First-principles data

r2SCAN+D3(BJ) run on laitakarite (Bi₄Se₃) finished: computed band gap = 0.00 eV
DFT-PBEsol run on K₃O₄Rh [I4/mmm] finished: formation energy = -1.12 eV per atom
DFT-HSE06 run on SrTe3 [P-421m], at 1 GPa finished: volume = 32.2 Å³ per atom
DFT-PBEsol run on NiPt₃ [P4/nmm] finished: formation energy = -0.01 eV per atom
vdW-DF run on CuOs₄V₅ [P4/mmm], lattice parameters set to V₅CuFe₄ values finished: density of states within about 0.2 eV of the Fermi level = 1.157 states/eV per atom
HSEsol run on Ag₃Au₃In₅Pd [P3m1] finished: density of states within about 0.4 eV of the Fermi level = 0.316 states/eV per atom
SevenNet-0 (machine-learned potential) run on Cr3S4 [R-3], at 2 GPa finished: volume = 17.1 Å³ per atom [experiment: Cr3S4 (C2/m) at ambient pressure: volume 15.71 Å³/atom (diffraction)]
SCAN+rVV10 run on AuCs₅O₂Te [P4/mmm] finished: mean electron effective mass = 1.00 electron masses